Simulation summary

Task: estimate the PBE result for Zr2TiSi6 (space group Cmcm).
Answer: ρ_calc 4.59 g/cc, energy relative to competing phases 12 meV atom⁻¹, crystal binding energy relative to isolated atoms 5.62 eV atom⁻¹ and electronic density of states at the Fermi level N(EF) 0.23 per eV per atom

Task: estimate the r2SCAN+rVV10 result for Ba2AuN (space group Pbcm).
Answer: formation energy per atom -0.7 eV atom⁻¹

Q: What does r2SCAN give for CaGe3 (space group I4/mmm)?
A: The magnetization M is 0.0 Bohr magnetons per atom.

Task: estimate the r2SCAN+rVV10 result for PtSe (space group P4_2/mmc).
Answer: magnetization M 0.0 Bohr magnetons per atom

Task: estimate the PBE result for K2Te (space group Fm-3m).
Answer: cell volume per atom 46 Å³ per atom
When it is measured, the volume is 46.50 Å³/atom (diffraction).

Task: estimate the PBEsol result for OsO2 (space group C2/m).
Answer: magnetization M 0.0 Bohr magnetons per atom

Task: estimate the r2SCAN result for Cs2Mg4SiSb2 (space group I4/mmm).
Answer: modulus of elasticity in shear 18 GPa and E 43 GPa

Q: What does r2SCAN give for CaLaW4Si4C2 (space group P4/mmm)?
A: The ρ_calc is 9.01 g/cc, the energy relative to competing phases is 45 meV atom⁻¹, the crystal binding energy relative to isolated atoms is 6.32 eV atom⁻¹ and the electronic density of states at the Fermi level N(EF) is 0.42 per eV per atom.

Q: What does r2SCAN give for ThRu2Si2 (space group I4/mmm)?
A: The cell volume per atom is 17 Å³ per atom.

Q: What does r2SCAN give for YbCuAl2 (space group R-3m)?
A: The formation energy per atom is -0.4 eV atom⁻¹.

Q: What does r2SCAN give for Sc6Mg2H11 (space group P3m1)?
A: The ρ_calc is 2.61 g/cc, the energy relative to competing phases is 24 meV atom⁻¹, the crystal binding energy relative to isolated atoms is 3.43 eV atom⁻¹ and the electronic density of states at the Fermi level N(EF) is 0.28 per eV per atom.

Task: estimate the r2SCAN result for Ni3PtGa4 (space group R3).
Answer: magnetization M 0.0 Bohr magnetons per atom